Benchmark for HfV2Ga4 (I4/mmm)

### Debye temperature
| source | value | notes |
|---|---|---|
| r²SCAN | 437 K | calculated |
| experiment | 419 K | calorimetric, low-temperature heat capacity |

### Lattice constant a
| source | value | notes |
|---|---|---|
| r²SCAN | 6.405 Å | calculated |
| experiment | 6.432 Å | - |
| experiment | 6.45 Å | experimental value quoted from Grin et al. |

### Lattice constant c
| source | value | notes |
|---|---|---|
| r²SCAN | 5.148 Å | calculated |
| experiment | 5.19 Å | - |
| experiment | 5.2 Å | experimental value quoted from Grin et al. |